DFT results

HSE06 hybrid DFT gives Ag3P6Si3Sn2 (I-43m) a calculated direct gap E_g^dir of 0.52 eV.

HSE06 hybrid DFT predicts that Al2PbTe4 (I422) has a calculated direct gap E_g^dir of 1.56 eV.

HSE06 hybrid DFT predicts that GeMg6O8 (Fm-3m) has a calculated direct gap E_g^dir of 6.18 eV.

HSE06 hybrid DFT predicts that Ni2Sc2SnTe (P-4m2) has a calculated direct gap E_g^dir of 0.25 eV, a calculated density of 6.70 g cm⁻³ and a formation energy ΔE_cp relative to the most competing phases of 13 meV atom⁻¹.

HSE06 hybrid DFT predicts that CdCuO6PtTi (P2221) has a calculated direct gap E_g^dir of 2.74 eV.

r2SCAN meta-GGA predicts that O3TiV (R-3) has a calculated direct gap E_g^dir of 0.78 eV.

Experiment gives LuVO4 (I41/amd) a band gap of 3.87 eV (luminescence excitation spectra) and a band gap of 3.79 eV (normal-incidence reflectance maximum). HSE06 hybrid DFT gives zircon-type LuVO4 (I41/amd) a calculated direct gap E_g^dir of 4.48 eV and a calculated E_g^SOC of 4.48 eV.

HSE06 hybrid DFT predicts that SrGa2P2 (P2/m) has a calculated direct gap E_g^dir of 1.25 eV.

HSE06 hybrid DFT predicts that Ag3Sn5P6 (I-43m) has a calculated direct gap E_g^dir of 1.02 eV.

HSE06 hybrid DFT predicts that NO2F (Fmm2) has a calculated direct gap E_g^dir of 6.88 eV.

HSE06 hybrid DFT gives CaF18NOP3 (P1) a calculated direct gap E_g^dir of 4.72 eV.

HSE06 hybrid DFT predicts that half-Heusler AsLiMg has a calculated direct gap E_g^dir of 2.50 eV, a calculated E_g^SOC of 1.84 eV, a calculated density of 3.01 g cm⁻³ and a formation energy ΔE_cp relative to the most competing phases of -85 meV atom⁻¹.